1. magnesium manganese germanide MgMnGe (P4/nmm): DFT (PBEsol) volume 15.7 Å³ per atom [experiment: volume = 17.14 Å³/atom (diffraction)]
2. cesium strontium zinc sulfide Cs₂SrZn₂S₄ (C2/m): DFT (PBEsol) volume 27.0 Å³ per atom
3. Mg₄Ti₂SiGeN₈ (Pm): PET-OMat-S+D3(BJ) (machine-learned potential) volume 11.7 Å³ per atom
4. intermetallic Rh₄NiZn (C2/m): PET-OMat-S (machine-learned potential) volume 13.5 Å³ per atom
5. MgZn₂HgSe₂Te₂ (Pm): MACE-MPA-0 (machine-learned potential) volume 29.5 Å³ per atom
6. SrEuAg₂Cu₂Ge₄ (C222): HSE06 hybrid DFT volume 20.1 Å³ per atom
7. cadmium zinc mercury telluride CdZn₂HgTe₄ (I4̄): HSE06 hybrid DFT volume 32.0 Å³ per atom
8. barium titanium ruthenium oxide Ba₂TiRuO₆ (Fm3̄m): r2SCAN meta-GGA volume 12.8 Å³ per atom
9. intermetallic Y₃Ag₂In (P4/mmm): PET-OMAD-S (machine-learned potential) volume 23.8 Å³ per atom
10. MgPtPdAl (F-43m): DFT (PBEsol) volume 14.7 Å³ per atom
11. Y₄Au₄Si₃Ge (Cm): PET-OMAD-S (machine-learned potential) volume 19.9 Å³ per atom
12. CsRbAg6Te4 (C2/m): rev-vdW-DF2 volume 36.7 Å³ per atom
13. γ-nickel: DFT (PBEsol) volume 10.4 Å³ per atom [experiment: volume = 10.94 Å³/atom (293 K, diffraction)]
14. AgRh3Ni3Pt2 (Cm): HSE06 hybrid DFT volume 14.0 Å³ per atom
15. Ag2SnTe3 (Cmc21): r2SCAN+D3(BJ) volume 33.0 Å³ per atom
16. intermetallic Y₈Ni₄AlGa₃ (I4/mmm): SevenNet-l3i5 (machine-learned potential) volume 21.3 Å³ per atom